Q: What does PBE0 give for scheelite-type BaWO4 (I41/a)?
A: The calculated least direct gap is 7.24 eV.

Q: What does revPBE give for C12A7 (Ca12Al14O33) (I-4, No. 82) (remark: the highest polar mode's)?
A: The TO phonon at Γ is 875 cm⁻¹.

Measurements on AgBr (Fm-3m) find a static permittivity of 13.1 (rock-salt, at 1 MHz).
Task: estimate the HSE06+D3 result for rock-salt AgBr (Fm-3m).
Answer: static dielectric constant 11.4

Task: estimate the HSEsol result for chromium(II) sulfide (CrS) (C2/c, No. 15).
Answer: calculated band gap 1.72 eV

Experimentally, FeSi (P213) has a formation enthalpy of -78.659 kJ/mol (298 K).
Task: estimate the r²SCAN0 result for epsilon-FeSi (P213).
Answer: formation energy -0.01 eV/atom

Task: estimate the DFT (r2SCAN) result for RbCuZrSe3 (Cmcm, No. 63).
Answer: volume 25.6 Å³/atom

Q: What does DFT-PBE give for GdPdBi (F-43m)?
A: The spin moment of Gd is 6.96 μB.

Q: What does RPBE give for skutterudite CoAs3 (Im-3)?
A: The isotropic shear modulus is 80.6 GPa, the isotropic Young's modulus is 193 GPa, the isotropic Poisson's ratio is 0.197, the elastic constant C11 is 228 GPa, the elastic constant C12 is 45.0 GPa and the elastic constant C13 is 45.0 GPa.

Q: What does MS2 give for DyCuGe (P63mc, No. 186)?
A: The longitudinal speed of sound is 4.51 km/s, the transverse speed of sound is 2.66 km/s and the Debye temperature is 331 K.

Q: What does RPBE give for pyrochlore Sn2Ta2O7?
A: The formation energy is -2.05 eV/atom.

Q: What does revPBE give for nickel orthotellurate (Ni3TeO6) (R3, No. 146)?
A: The magnetic moment is 0.20 μB/atom.

Q: What does PBE+D3 give for thallium bismuth sulfide (TlBiS2) (R-3m, No. 166)?
A: The formation energy is -0.47 eV/atom.

Measurements on Pb5Ge3O11 (P3) find a C33 of 94.2 GPa (298 K, ultrasonic), a C44 of 22.3 GPa (298 K, ultrasonic) and a C66 of 21.1 GPa (298 K, ultrasonic).
Task: estimate the rVV10 result for lead germanate (Pb5Ge3O11) (P3, No. 143).
Answer: elastic constant C33 95.3 GPa, elastic constant C44 19.9 GPa and elastic constant C66 21.3 GPa

In the lab, TbO2 (Fm-3m) shows a band gap of 2.0 eV (fluorite, powder, diffuse reflectance).
Task: estimate the DFT-PBE result for fluorite terbium dioxide (4f electrons treated as valence).
Answer: calculated least direct gap 0.70 eV

Task: estimate the hybrid DFT (HSE06) result for NaCl-type lanthanum monosulfide.
Answer: TO phonon at Γ 264 cm⁻¹

When Sb (R-3m) is measured, the volume is 30.21 Å³/atom (299 K, diffraction).
Task: estimate the HSE06+D3 result for rhombohedral Sb (R-3m).
Answer: volume 28.6 Å³/atom

Q: What does BLYP give for Mn4Nb2O9 (P-3c1)?
A: The electronic permittivity is 7.38.

Task: estimate the rev-vdW-DF2 result for α-chromium (remark: in its own antiferromagnetic order).
Answer: magnetic moment 0.00 μB/atom

Experimentally, MnNi (ordered, alternate (001) Ni and Mn layers) has an ordered moment of 4 μB (for Mn, neutron diffraction).
Task: estimate the BLYP result for MnNi (P4/mmm).
Answer: spin moment of Mn 3.14 μB and spin moment of Ni 0.00 μB

Task: estimate the vdW-DF2 result for filled skutterudite CeFe4P12.
Answer: isotropic shear modulus 107 GPa, isotropic Young's modulus 245 GPa, isotropic Poisson's ratio 0.144, elastic constant C11 264 GPa, elastic constant C12 40.1 GPa and elastic constant C13 40.1 GPa

When SrO (Fm-3m) is measured, the refractive index is 1.87 (average index).
Task: estimate the r²SCAN with independent particles and r²SCAN's gap, at long wavelengths result for NaCl-type strontium oxide (structure from r2SCAN relaxation).
Answer: refractive index 1.89 and birefringence 0.000

Task: estimate the hybrid DFT (HSE06) result for thiospinel zinc thiochromite.
Answer: calculated least direct gap 1.82 eV

Q: What does B3LYP give for strontium azide (Sr(N3)2) (Fddd, No. 70)?
A: The volume is 15.7 Å³/atom.

Task: estimate the DFT-PBE result for Pt2B (P63/mmc, No. 194).
Answer: magnetic moment 0.00 μB/atom